Calculated properties

| Formula | Symmetry | Case | Theory | Remark | Result | observed |
|---|---|---|---|---|---|---|
| W2OsIr | #25 | - | r²SCAN | - | bulk modulus B_0 359 GPa | - |
| CrRu5B12 | #189 | - | r²SCAN | - | bulk modulus B_0 311 GPa | - |
| Cs3Nb2SbO6F6 | #13 | - | r²SCAN | - | low-frequency dielectric constant 35.7 | - |
| Cs2I3O8(IO3) | #4 | - | HSEsol | - | calculated E_g 4.28 eV | - |
| GaAlGeSiAs2 | #156 | - | r²SCAN | - | cell volume per atom 22.4 Å³ per atom | - |
| Sn3S4 | #221 | - | r²SCAN | - | shear modulus 26 GPa; Young's modulus E 70 GPa | - |
| ThCN | #12 | - | Meep, on r²SCAN with the gap of HSE06 | - | extinction ratio of the wire-grid polarizer at 193 nm 29.0 dB; wire-grid pass-axis transmission (193 nm) 27 % | - |
| Ti3O4 | #62 | - | r²SCAN+U | - | calculated lowest direct bandgap 0.72 eV | - |
| Nb4NiGe | #97 | (310)-oriented surface, without spin polarization | r²SCAN | - | workfunction 4.05 eV | - |
| Li2VO2F | P-3m1 | temperature: 300 | r²SCAN+U | without scattering by spins | r2SCAN+U Boltzmann-transport lattice thermal conductivity κ_l along the highest-κ direction at 300 K 9.98 W/m·K; directionally averaged isotopically pure lattice thermal conductivity κ_lat at 300 K from the Boltzmann transport equation with r²SCAN+U 7.57 W/m·K; BTE-calculated LTC along the a axis at 300 K using r2SCAN+U 9.15 W/m·K; lattice thermal conductivity along the b axis at 300 K (BTE, r2SCAN+U) 9.98 W/m·K; c-axis lattice thermal conductivity at 300 K from the Boltzmann transport equation with r2SCAN+U 3.52 W/m·K | - |
| AlVO4 | #152 | - | r²SCAN+U | - | shear modulus 17 GPa; Young's modulus E 36 GPa | - |
| Ba2TbInSe5 | Cmc21 | - | r²SCAN+rVV10 | - | formation energy from the elements -1.94 eV atom⁻¹ | - |
| SrAg4In8 | #139 | - | r²SCAN | - | density ρ 7.96 g cm⁻³; formation energy ΔE_cp relative to the most competing phases 28 meV per atom; E_coh 2.67 eV atom⁻¹; N(E_F) 0.30 per eV per atom | - |
| Na2HgSiO4 | #121 | - | r²SCAN | - | formation energy from the elements -1.96 eV atom⁻¹ | - |
| LiZr2RhIrCuSn2 | #160 | - | r²SCAN+rVV10 | - | shear modulus 52 GPa; Young's modulus E 140 GPa | - |
| NdTh4As5 | #87 | - | r²SCAN with the coupling to phonons | - | electronic specific heat coefficient γ calculated with r2SCAN 16.70 mJ/(mol K²) | - |
| Rb4NaLu3Ta2O12 | #18 | - | r²SCANh | - | calculated lowest direct bandgap 5.02 eV; density ρ 6.55 g cm⁻³; formation energy ΔE_cp relative to the most competing phases 37 meV per atom | - |
| ordered Sn0.5Ge0.375Si0.125 | #215 | - | r²SCAN | - | density ρ 5.27 g cm⁻³; E_coh 3.61 eV atom⁻¹; N(E_F) 0.002 per eV per atom | - |
| RhPt2 | P-3m1 | - | optB86b-vdW | - | calculated E_g 0.00 eV | - |
| Co3GeSi5 | #44 | - | r²SCAN | - | hyperbolic bandwidth 0.00 eV; chroma 12; lightness L* 60; a* 2; CIELAB b* -12; lowest principal plasma energy 5.86 eV | - |
| CdSiP2 | #33 | start: r²SCAN | G₀W₀@r²SCAN | - | smallest direct energy gap from single-shot GW with r²SCAN orbitals and eigenvalues 2.57 eV; energy difference between the lowest direct and fundamental quasiparticle gaps (G₀W₀, r²SCAN starting point) 0.08 eV | CdSiP2 (chalcopyrite, I-42d): smallest direct gap 2.65 eV (293 K, thermoreflectance) |
| NiGe2SiO7 | P1 | - | r²SCANh | - | formation energy from the elements -2.06 eV atom⁻¹ | - |
| Sc3BiAs2 | #164 | - | r²SCAN | - | calculated E_g 0.00 eV | - |
| ZnSbAs | #92 | temperature: 600, bands: hse06, carriers: electrons, doping: 19 | strained cells' levels (r²SCAN, without spin-orbit coupling) | - | electron deformation potential 3.3 eV | - |
| LiGaO2 | #122 | - | r²SCAN | - | bulk modulus B_0 98 GPa | - |
| Cs2Au5In8 | #156 | - | r²SCAN | - | net magnetization 0.00 Bohr magnetons per atom | - |
| CrSiP2ON5 | #8 | (20-1)-oriented surface | r²SCAN | may be polar | surface formation energy 2.45 J m⁻² | - |
| CoPt3 | #221 | (111)-oriented surface | r²SCAN | - | workfunction 5.30 eV | - |
| Na8SrCa(CN2)6 | #221 | - | r²SCAN | - | cell volume per atom 13.9 Å³ per atom | - |
| Ca3GeN3 | R-3 | - | r²SCAN | - | formation energy from the elements -0.99 eV atom⁻¹ | - |
| Tm5Pb3Ge | #12 | (31-1)-oriented surface | r²SCAN | - | workfunction 3.72 eV | - |
| WSeS | P31m | - | HSE | - | calculated lowest direct bandgap 1.36 eV | WSeS (alloy, P63/mmc): optical gap 1.77 eV (1 layer, micro-photoluminescence peak) |